SnGeSi2O8 in P1, +1.2% biaxial strain in the (001) plane
functional: PET-OMAD-S (machine-learned potential)
average volume per atom: 16 Å³ per atom

orthorhombic ordered Sn0.5Ge0.5Se in #26, +1.5% biaxial strain in the (001) plane
functional: GW (G0W0 from PBEsol)
theoretical band gap: 1.0 eV

SnSSe in P63mc, +1.5% biaxial strain in the (0001) plane, other dimensions held
functional: PBE0@PBE
theoretical direct gap E_g,dir: 2.324 eV

hexagonal-diamond Ge in #194, +2.4% biaxial strain in the (0001) plane
functional: LDA
E_strained − E_unstrained: 13.31 meV/atom
mean in-plane stress (negative in compression): 3.926 GPa

orthorhombic ordered Hf0.5Zr0.5SiO4 in #25
functional: LDA
theoretical band gap: 2.7 eV

hexagonal TaN in #194
functional: PBE
lowest optical phonon frequency at Γ (imaginary shown as negative): 116.0 1/cm

orthorhombic SiO2 in #19, +1.5% biaxial strain in the (100) plane
functional: PBE
unit-cell parameter a: 7.124 angstrom
lattice parameter b: 7.295 angstrom
c-axis length: 7.296 angstrom
calculated density: 2.105 g/cc
mean nearest-neighbour (NN) spacing: 1.625 angstrom
shortest O–X distance (X in the first shell): 1.625 angstrom
experiment: SiO2 (P212121): a = 7.09, b = 7.22, c = 7.3 Å (diffraction, on the paper's own axes); unstrained SiO2 (β-tridymite, P212121): density 2.239 g/cm³ (428 K)

cubic Rb2SiF6 in #225
functional: PBEsol
average volume per atom: 16 Å³ per atom